Computed values

Compound, Space group, Case, Functional, Remark, Result, experimental value
ordered Ge1.5Si1.5N4, Pm, -1.5% biaxial strain in the (100) plane, SevenNet-l3i5 (machine-learned potential), -, "energy relative to the unstrained cell 5.921 meV/atom; mean in-plane stress, positive in tension -5.498 GPa", -
F6InY, P4/mmm, -, PBEsol, -, lowest optical phonon at the zone centre (negative if imaginary) 35.95 cm⁻¹; mean electronic relative permittivity 2.081; long-wavelength refractive index (mean over directions) 1.443; birefringence (extraordinary less ordinary index) -0.006, -
Ba3O9Pb2Zr, P-3m1, -, HSE06, -, calculated band gap 2.29 eV, -
Mo3N4Ta3, P4mm, +1% uniaxial strain along [110], PBE, -, mean transverse strain -0.222 %, -
Pb2SSe, Amm2, -, r²SCAN+rVV10, -, hole mass (harmonic mean over directions) 0.239 m_e, -
orthorhombic O3SnSr, Pnma, -, PET-OMat-S (machine-learned potential), -, volume 13.8 Å³ per atom, volume = 13.13 Å³/atom (diffraction)
Ru5Ta3W2, P2/m, at 16 GPa, WC, -, density of states within about 0.2 eV of the Fermi level 0.598 states/eV per atom, -
cubic Ag2O, Pn-3m, +1.2% shear strain between [001] and [110], r2SCAN, without LO-TO splitting, highest zone-center phonon frequency 551 cm⁻¹, "unstrained Ag2O (Pn-3m): highest zone-centre phonon = 540 cm⁻¹ (powder, 300 K, far-infrared absorption)"
In2PAs, R3m, -, PBEsol, without LO-TO splitting, highest zone-center phonon frequency 303 cm⁻¹, -
ordered AlSe0.5S0.5, Pmn21, -, SevenNet-0 (machine-learned potential), -, formation energy -0.70 eV per atom, -
CdO4Sn2Zn, Imm2, at 1.5 GPa, r²SCAN+D3(BJ), doubtful, mean electron effective mass 1.84 electron masses, -
Ga4N3P, P-43m, at 5 GPa, GFN1-xTB (tight binding), -, volume 14.5 Å³ per atom, -
TaNbW2, P2/m, +3% uniaxial strain along [010], MACE-MPA-0 (machine-learned potential), -, volume 17.2 Å³ per atom, -
MgO6Sn5, P4mm, -, r²SCAN+D3(BJ), -, formation energy -1.60 eV per atom, -
NbReS4, P-6m2, -, rev-vdW-DF2, -, density of states within about 0.2 eV of the Fermi level 0.758 states/eV per atom, -
CaHf2O6Sr, P4/mmm, -, LDA, -, calculated smallest direct gap 3.617 eV, -